CaF2-type cobalt disilicide, (001)-plane biaxial strain: -3%; DFT (r2SCAN) (remark: without LO-TO splitting); highest zone-center phonon: 379 cm⁻¹
magnesium germanium nitride [No. 156]; DFT (PBEsol) (remark: without LO-TO splitting); highest zone-center phonon: 816 cm⁻¹
In2GaPSb2 [I-4m2], +1% uniaxial strain along [001]; PET-OMAD-S (machine-learned potential) (remark: without LO-TO splitting); highest zone-center phonon: 283 cm⁻¹
fluorite MgF2 [Fm-3m], -2% uniaxial strain along [110]; DFT (PBE) (remark: without LO-TO splitting); highest zone-center phonon: 388 cm⁻¹; vs measured: unstrained MgF2 (rutile, P42/mnm): highest zone-centre phonon = 511.2 cm⁻¹ (single crystal, 300 K, Raman spectroscopy)
ScNiSb (scandium nickel antimonide) [No. 216], using the ScPtSb cell parameters; DFT (PBE) (remark: without LO-TO splitting); highest zone-center phonon: 180 cm⁻¹
ZnSiN2 [R3m], +1% biaxial strain in the (0001) plane; MACE-MPA-0 (machine-learned potential) (remark: without LO-TO splitting); highest zone-center phonon: 956 cm⁻¹
intermetallic Nb<sub>3</sub>W<sub>3</sub>Co<sub>6</sub>Ni [No. 8]; PET-OMat-S (machine-learned potential) (remark: without LO-TO splitting); highest zone-center phonon: 355 cm⁻¹
ordered SrZr<sub>0.5</sub>Ti<sub>0.5</sub>O<sub>3</sub> [No. 123]; MACE-MPA-0 (machine-learned potential) (remark: without LO-TO splitting); highest zone-center phonon: 782 cm⁻¹